{"formula": "delafossite RhCuO2", "xc": "vdW-DF-cx", "average volume per atom [A^3/atom]": 11.7, "lab value": "volume 11.71 Å³/atom (diffraction)"}